tetragonal TiRh₅Zn₂ [I4/mmm], neutral Ti antisite on the Zn site, 32-atom supercell, elemental reference states by PET-OMAD-S (machine-learned potential) => formation enthalpy -1.20 eV
hexagonal HfZr₂B₆ [P6/mmm] by TM => electronic density of states near the Fermi level (within about 0.4 eV) 0.098 states/eV per atom
trigonal Ba₃NbFe₂O₉ [P3̄m1], Mn dopant on a Fe site, 1/4 substitution by PBEsol => substitutional energy -1.46 eV
tetragonal Ta₄CrFe₃ [P4/mmm], neutral Fe vacancy defect (site 1 of 2), 32-atom supercell, elemental reference states by SevenNet-0 (machine-learned potential) => formation enthalpy 1.37 eV
orthorhombic La₂NiSb(010) [Pnma], thickness t = 11.2 Å by PBEsol => surface energy σ 1.14 J m-2
KBiSeTe [R3m] by HISS+SOC => theoretical lowest direct bandgap 1.196 eV
rock salt indium(II) telluride, Se dopant on a Te site, 1/16 substitution by r2SCAN => electronic density of states near the Fermi level (within about 0.4 eV) 0.431 states/eV per atom
tetragonal GdScSb(100) [P4/nmm], thickness t = 8.6 Å by PBEsol => magnetic moment 2.51 μ_B/atom
tetragonal In₄AlP₄As [I4̄m2], Zn dopant on an In site (next to 4 P), 12.5% Zn doping by HSE06 => theoretical width of the largest electronic gap close to E_F 1.486 eV, theoretical energy separation between the highest filled and lowest empty states 0.000 eV
Hf3Rh2PdAl3 [P-62m], (10-10) surface, 12.3 Å film by HSE06 => work function Φ 4.04 eV
Pb4SnS2Se3 [Cm], (010) surface, 4.2 Å film by r2SCAN+rVV10+SOC (remark: doubtful: it includes the strain energy of another functional's geometry) => surface energy σ 0.29 J m-2
cubic dimagnesium germanide, Re dopant on a Mg site, 1/16 substitution by vdW-DF-C09 (remark: doubtful: it includes the strain energy of another functional's geometry) => substitutional energy 3.80 eV
CaYIr, (110)-oriented slab, roughly 7 Å in thickness, outermost Ca sites occupied by Mg by SCAN+rVV10 => work function Φ 3.52 eV
rhombohedral HfNb₃WC₅ [R3m] by r2SCAN => lattice constant a 3.177 angstrom, unit-cell edge length c 38.73 angstrom
monoclinic molybdenum diarsenide (MoAs₂) [C2/m], Si dopant on a Mo site, 1/12 substitution by r2SCAN => substitutional energy 2.94 eV
rhombohedral InAlO₃(112̄0) [R3c], thickness t = 7.7 Å by PBEsol+D3(BJ) => ionisation energy 6.59 eV
orthorhombic Nb₃AlC [Cmcm] by PBEsol => cell volume per atom 14.7 Å³ per atom
tetragonal Ta₄WMo [P4/mmm] by PET-MAD-S 1.6 (machine-learned potential) => lowest Γ-point phonon frequency excluding acoustic modes (imaginary reported as negative) 69.23 cm-1
Ta5Nb6Pd [Immm], (001) surface, 20.6 Å film by optPBE-vdW => work function Φ 4.72 eV
triclinic BaWN₃ [P1] by HISS => theoretical width of the largest electronic gap close to E_F 2.310 eV, theoretical energy separation between the highest filled and lowest empty states 2.310 eV
hexagonal WMo₄N₅ [P6̄m2], neutral N vacancy defect (site 2 of 3), supercell size: 40 atoms by r2SCAN => mean radial shift ⟨Δr⟩ of the defect's first neighbours (negative if inward) -0.027 angstrom, maximum host-atom displacement 0.106 angstrom
tetragonal CrRuIr₆ [P4/mmm], Co dopant on a Ru site, 1/4 substitution by PBEsol (remark: doubtful) => electronic density of states near the Fermi level (within about 0.4 eV) 0.950 states/eV per atom, electron spin polarization in an energy window around E_F -1.47 %, total magnetization of the cell 2.009 Bohr magnetons, maximum local spin moment 1.423 Bohr magnetons
TiS [P63/mmc], Cr substituting for Ti, 1 in 18 by r2SCAN+rVV10 (remark: doubtful: the cells may be in different spin or electronic states, so their differences needn't come from the stated change) => electronic density of states near the Fermi level (within about 0.4 eV) 0.587 states/eV per atom
cubic antiperovskite Ca₃GeO [Pm3̄m] by r2SCAN => lattice constant a 4.715 angstrom, D_calc 3.308 g/cm^3, average distance from each atom to its closest neighbor 2.553 angstrom, mean bond length at the Ge site for 12-fold coordination 3.334 angstrom [experiment: a = 4.728 Å (diffraction)]